Task: estimate the PBE result for orthorhombic yttrium manganese antimonide (YMnSb) (space group Pnma, #62).
Answer: atomic volume 22.1 Å^3/atom

Task: estimate the MACE-MPA-0 (machine-learned potential) result for trigonal intermetallic Co₁₁Pd₃ (space group P3m1, #156) (under biaxial strain of -2.4% in the (0001) plane).
Answer: atomic volume 11.6 Å^3/atom

Q: What does SevenNet-0 (machine-learned potential) give for PbGe9 (space group R3m)?
A: The K0 is 40 GPa.

Task: estimate the PET-OMat-S (machine-learned potential) result for trigonal intermetallic NbMo₂ (space group P-3m1, #164).
Answer: ΔHf -0.07 eV/atom

Task: estimate the PBE result for epsilon-Hf₃N₂ (-2% [0001] uniaxial strain).
Answer: mean transverse normal strain 0.518 %

Task: estimate the PBEsol+SOC result for orthorhombic niobium molybdenum carbide (NbMoC₂) (space group Pmm2, #25) (under biaxial strain of +1% in the (001) plane).
Answer: DOS within ~0.2 eV of EF 0.642 states/eV per atom and Fermi velocity averaged over the Fermi surface 3.578 10⁵ m/s

Q: What does SevenNet-0 (machine-learned potential) give for Ge3Si (space group P3m1) (-3% biaxial strain in the (0001) plane)?
A: The strain energy is 13.13 meV per atom and the mean in-plane stress σ∥ (positive = tensile) is -3.194 GPa.

Q: What does PW91 give for orthorhombic BC₂P (space group P222₁, #17)?
A: The reciprocal of the direction-averaged inverse hole effective mass is 0.305 m_0.

Q: What does HSE06@PBE give for tetragonal rhodium tantalum oxide (RhTaO₄) (space group I4₁md, #109)?
A: The theoretical min. direct gap is 2.662 eV.

Q: What does PBEsol give for tetragonal barium palladium phosphide (BaPd₂P₂) (space group I4/mmm, #139) (C2/m before relaxation)?
A: The relative total energy (P4/mmm phase taken as zero) is 6.45 meV per atom.

Task: estimate the GFN1-xTB (tight binding) result for orthorhombic Pb₄SSe₃ (space group Imma, #74).
Answer: highest phonon frequency at q = 0 for the cell used in the calculation 227.6 cm^-1 and energy relative to the ordered P4/mmm structure -1.880 meV per atom

Q: What does HSE06 give for TiO2 (space group P3221) (+2.4% biaxial strain in the (11-20) plane, other dimensions held)?
A: The theoretical min. direct gap is 4.840 eV.
As measured, unstrained TiO2 (anatase, I41/amd) has a smallest direct gap of 3.98 eV (experiment quoted from earlier work).

Task: estimate the optB88-vdW result for monoclinic Pt₃S₂Se₄ (space group C2/m, #12) (remark: doubtful: it relaxed to a cell whose proportions differ from the given one's by over 8%).
Answer: K0 47 GPa

Q: What does PBEsol give for LuTa3O9 (space group P21/m) (-2.25% biaxial strain in the (100) plane, other dimensions held)?
A: The theoretical min. direct gap is 3.647 eV.

Q: What does PBE give for Zr₂CS MAX phase (space group P6₃/mmc, #194)?
A: The theoretical band-gap energy is 0.00 eV.
When Zr2CS (P63/mmc) is measured, the band gap is 0 eV (211 MAX phase, hexagonal, metallic, no gap).

Task: estimate the PBE result for triclinic Al₄AsPSb₂ (space group P1, #1) (remark: doubtful).
Answer: reciprocal of the direction-averaged inverse hole effective mass 0.364 m_0